Simulation summary

Cu4MoSO10 in Cm was studied in vdW-DF-C09 (remark: doubtful: it includes the strain energy of another functional's geometry), where its formation energy equals -1.2 eV atom⁻¹.

Within HSE, La-site Sr (Sr<sub>La</sub>) in rhombohedral Mg-La-Y compound Mg<sub>9</sub>LaY<sub>2</sub> in R-3m (1 out of 4) is found to have a DOS within ~0.4 eV of E<sub>F</sub> of 0.682 states/eV per atom.

Ti4RuAg in P4/mmm was studied in GGA-PBEsol, where its lowest zone-center optical phonon frequency (negative if imaginary) equals 91.32 cm^-1.

rhombohedral Sr-Ir-Co-Pt compound Sr<sub>8</sub>Ir<sub>4</sub>Co<sub>3</sub>Pt in R3m was studied in GGA-PBEsol, where its ρ equals 6.298 g/cm^3, its average nearest-neighbour interatomic distance equals 2.740 Å, its cell length a equals 8.339 Å, its unit cell dimension c equals 24.19 Å, its average nearest-neighbor distance around Pt (CN = 3) equals 2.553 Å and its average nearest-neighbor distance around Co (CN = 3) equals 2.362 Å.

monoclinic cesium gold cadmium oxide Cs<sub>2</sub>AuCdO in P2<sub>1</sub>/m was studied in r²SCAN, where its calculated bandgap energy equals 0.0 eV.

Rh-site Mn (Mn<sub>Rh</sub>) in trigonal BrRhTe in P3m1 (1 out of 9) was studied in rVV10, where its M<sub>tot</sub> per cell equals 3.926 Bohr magnetons and its largest local magnetic moment (spin contribution) equals 3.861 Bohr magnetons.

The (110) face of orthorhombic GeHgSe in Pmn2<sub>1</sub> (film thickness 6.6 Å) was studied in HSE12, where its calculated bandgap energy equals 0.9 eV.

Within HISS+SOC, La3NOS2 in C2/m is found to have a calculated E<sub>g</sub> (direct) of 3.360 eV.

The neutral P vacancy (V<sub>P</sub>) (next to 1 Ga and 3 In) in orthorhombic AsGaIn<sub>3</sub>P<sub>3</sub> in Amm2 (32 atoms per supercell, pure elements as reference) was studied in r2SCAN+D3(BJ), where its defect formation energy equals 2.9 eV.

Within HLE17, the neutral Rh vacancy (V<sub>Rh</sub>) in rhombohedral Ca-Rh-Zn compound Ca<sub>2</sub>Rh<sub>3</sub>Zn in R-3m (24-site supercell) is found to have a DOS within ~0.4 eV of E<sub>F</sub> of 0.559 states/eV per atom.

Within r2SCAN+D3(BJ), vanadium-site Hf (Hf<sub>V</sub>) in a sheet of vanadium cadmium bromide V<sub>2</sub>CdBr<sub>6</sub> (1 out of 10) (remark: doubtful: it includes the strain energy of another functional's geometry) is found to have a substitution energy of 1.1 eV.

Within rev-vdW-DF2, the (100) face of orthorhombic Nb-Ir compound NbIr in Pmma (film thickness 6.8 Å) is found to have a DOS within ~0.2 eV of E<sub>F</sub> of 1.148 states/eV per atom.

tetragonal zirconium molybdenum carbide Zr<sub>4</sub>MoC<sub>4</sub> in I4/m was studied in PBEsol+DMFT (remark: doubtful: differences from other cells or methods may come from unequal k-meshes, smearings or other settings), where its QP mass enhancement equals 1.060.

tetragonal barium indium telluride BaIn<sub>2</sub>Te<sub>4</sub> in I422 was studied in r²SCAN, where its cell volume per atom equals 39 Å^3/atom.

Within r²SCAN, the (100) face of tetragonal Co-Ni-Al compound Co<sub>2</sub>NiAl in I-4m2 (film thickness 3.6 Å) is found to have an E<sub>vac</sub> − E<sub>F</sub> of 4.6 eV.

Y-site Zr (Zr<sub>Y</sub>) (16-fold site) in monoclinic Y-Cu-Zn compound Y<sub>3</sub>Cu<sub>7</sub>Zn<sub>2</sub> in C2/m (1 out of 9) was studied in r²SCAN, where its DOS within ~0.4 eV of E<sub>F</sub> equals 0.560 states/eV per atom.

In experiments on PuSb (Fm-3m), the net moment is 0.335 μB/atom (by magnetisation measurements). cubic plutonium antimonide PuSb in Fm-3m was studied in HSE, where its net spin moment equals 2.5 Bohr magnetons per atom.

Zr-site La (La<sub>Zr</sub>) in AlB2-type B<sub>2</sub>Zr (1 out of 8) was studied in GGA-PBEsol, where its substitution energy equals 4.1 eV.

The (010) face of orthorhombic H<sub>2</sub>KN in P2<sub>1</sub>2<sub>1</sub>2 (film thickness 10.5 Å) was studied in HSE12s, where its EA equals 0.8 eV.

A neutral Hf vacancy (next to 10 Cu, 2 Ga and 2 Hf) in Hf2Cu3Ga in Fmmm (36-atom cell) was studied in r²SCAN, where its mean radial shift ⟨Δr⟩ of the defect's first neighbours (negative if inward) equals -0.046 Å and its max. displacement of host atoms equals 0.397 Å.

Within GGA-PBEsol, Lu substituting for La in La3BiO6 in R-3 (1 in 12) is found to have a calculated width of the largest electronic gap close to E<sub>F</sub> of 2.731 eV and a calculated ε(lowest unoccupied) − ε(highest occupied) of 2.731 eV.

Ag-site K (K<sub>Ag</sub>) in AgBiCl<sub>6</sub>Cs<sub>2</sub> double perovskite (1 out of 4) was studied in vdW-DF3-opt2 (remark: doubtful), where its substitution energy equals -2.9 eV.

The (10-11) face of trigonal scandium aluminum silicide ScAl<sub>2</sub>Si<sub>2</sub> in P-3m1 (film thickness 9.3 Å) was studied in GGA-PBEsol, where its DOS within ~0.2 eV of E<sub>F</sub> equals 0.383 states/eV per atom.

Within GGA-PBEsol, Co substituting for Ru (next to 1 In, 7 Nb and 6 Ru) in Nb3Ru4In in R-3m (1 in 16) is found to have a DOS within ~0.4 eV of E<sub>F</sub> of 0.763 states/eV per atom.

orthorhombic BaCa<sub>3</sub>N<sub>2</sub>Sb<sub>2</sub>Sr<sub>2</sub> in Fmmm was studied in PET-OMat-S (machine-learned potential), where its bulk modulus B<sub>0</sub> equals 49 GPa.

The neutral Ca vacancy (V<sub>Ca</sub>) (next to 1 Ga and 7 Zn) in orthorhombic Ca-Zn-Ga compound Ca<sub>6</sub>Zn<sub>5</sub>Ga in Cmmm (36 atoms per supercell, pure elements as reference) was studied in MACE-MPA-0 (machine-learned potential), where its defect formation energy equals 1.7 eV.

The (110) surface of ScPtNiSn in F-43m (6.8 Å film) was studied in PET-OMat-S (machine-learned potential), where its surface energy σ equals 1.0 J m⁻².

A15 Cr<sub>3</sub>Rh in Pm-3n was studied in HISS, where its DOS within ~0.4 eV of E<sub>F</sub> equals 0.801 states/eV per atom.

Sn substituting for Al in AuAl in P-6m2 (1 in 12) was studied in optB88-vdW (remark: doubtful: it includes the strain energy of another functional's geometry), where its substitution energy equals 1.3 eV.

LiCuAg3Zn4 in Imm2 was studied in HSE03, where its DOS within ~0.4 eV of E<sub>F</sub> equals 0.240 states/eV per atom and its excess enthalpy over a mechanical mixture of I4/mmm LiAg<sub>4</sub>Zn<sub>4</sub> and I4/mmm LiCu<sub>4</sub>Zn<sub>4</sub> equals 13.38 meV atom⁻¹.

Within GGA-PBEsol, vanadium-site Hf (Hf<sub>V</sub>) in A15 AuV<sub>3</sub> (1 out of 24) (remark: doubtful) is found to have a M<sub>tot</sub> per cell of 2.76 Bohr magnetons.

Within PBEsol+DMFT, hexagonal zinc lead titanium nitride ZnPbTi<sub>4</sub>N<sub>2</sub> in P-6m2 is found to have a largest screened d-shell local moment in the paramagnetic phase of 0.137 Bohr magnetons and a maximum short-time (τ = 0) d-shell moment of 1.581 Bohr magnetons.